Calculated properties

PBE+D3(BJ) predicts that the KSbO3(11-20) surface in #148 (slab thickness = 8.2 Å) (remark: doubtful: it includes the strain energy of another functional's geometry) has a surface energy γ of 0.8 J/m².
DFT (PBE) predicts that ordered Cd0.25Zn0.75O in #6 has an enthalpy of formation of -1.3 eV/atom.
HSE06 hybrid DFT gives a 2D slab of BiSb3Te6 in #8 (1L) an electron affinity of 4.1 eV.
optB88-vdW predicts that the PbGeCSi(11-20) surface in #156 (slab thickness = 5.7 Å) (remark: doubtful: it includes the strain energy of another functional's geometry) has a surface energy γ of 0.9 J/m².
AM05 gives C_N (site 2 of 6) in ordered In0.5Ga0.5N in #156 (on 1 of 18 sublattice sites) (remark: doubtful: the moment doesn't fit the electron count, so bands are partly filled on this k-mesh) a net spin magnetization integrated over the cell of 0.746 μB and a largest on-site spin moment of 0.317 μB.
Experiment gives SiO2 (P42/mnm) an optical gap of 8.75 eV (single crystal, 290 K, optical absorption threshold). DFT (PBEsol) predicts that stishovite (SiO2) has a computed maximum gap around the Fermi energy of 5.378 eV and a computed HOMO-LUMO energy gap ΔEHL of 5.378 eV.
DFT (PBEsol) gives the TaAsP(100) surface in #12 (slab thickness = 12.1 Å) (remark: doubtful: it includes the strain energy of another functional's geometry) a surface energy γ of 1.8 J/m².
DFT (PBEsol) predicts that the lonsdaleite Ge(0001) surface (film thickness: 9.9 Å, termination: H) has an electron affinity of 4.1 eV.
r2SCAN meta-GGA gives NiRu3 in #36 a density of states within about 0.2 eV of the Fermi energy of 1.036 states/eV per atom.
Measurements on In (I4/mmm) find a work function of 4.09 eV (polycrystal, photoelectric effect). DFT (PBE) predicts that the In(001) surface in #229 (slab thickness = 9.5 Å) has a work function φ of 3.8 eV.
DFT (PBEsol) predicts that In substituting for Au in Au2CuSn3 in R-3c (25% In) (remark: doubtful) has a cell parameter along the c axis of 15.90 angstrom.
DFT-LDA gives the AlTiN2(11-20) surface in #156 (slab thickness = 9.5 Å) a work function φ of 3.4 eV.
DFT (PBEsol) predicts that the ordered Ga0.8Al0.2As(11-20) surface in #8 (slab thickness = 4.0 Å) has a surface energy γ of 0.6 J/m².
PBE+D3(BJ) gives P_Se in HfSe2 in #164 (-3% (0001) epitaxial strain, dopant fraction 1/18) a computed HOMO-LUMO energy gap ΔEHL of 0.000 eV.
rev-vdW-DF2 predicts that the TaTiSi2(11-20) surface in #166 (slab thickness = 3.6 Å) has a density of states within about 0.2 eV of the Fermi energy of 0.649 states/eV per atom.
PET-OMat-S (machine-learned potential) gives Ga6PN5 in #157 a bulk modulus of 142 GPa.
DFT (PBE) gives the AlNb(11-20) surface in #187 (slab thickness = 7.3 Å) a surface energy γ of 1.8 J/m².
PET-MAD-S 1.6 (machine-learned potential) gives the (001) surface of PbWS4 in I41/a (3.9 Å film) a surface energy γ of 0.2 J/m².
r2SCAN meta-GGA gives a neutral Sc-on-Y antisite in YScN2 in P4/mmm (32-atom cell, from the pure elements) a formation enthalpy of -0.5 eV.
DFT-LDA gives Sb_Ge in a sheet of GeTiO3 (on 1 of 6 sublattice sites) (remark: doubtful: it includes the strain energy of another functional's geometry) a substitution energy of 1.3 eV.
DFT (PBEsol) gives RbAgB2F8 in Amm2 an enthalpy of formation of -2.6 eV/atom.
DFT-LDA predicts that the AgTi2(001) surface in #139 (slab thickness = 5.9 Å) has a density of states within about 0.2 eV of the Fermi energy of 2.096 states/eV per atom.
vdW-DF-cx gives the hexagonal Y2O2S(11-20) surface (slab thickness = 3.8 Å) an electron affinity of 2.0 eV.
r2SCAN meta-GGA gives In_Si (site 2 of 3) in TaSiC2 in #156 (on 1 of 12 sublattice sites) a lattice constant a of 3.242 angstrom, a cell parameter along the c axis of 16.38 angstrom, an average distance from the dopant site to its 4 nearest neighbors of 2.171 angstrom and a volumetric strain based on volume per atom of 1.861 %.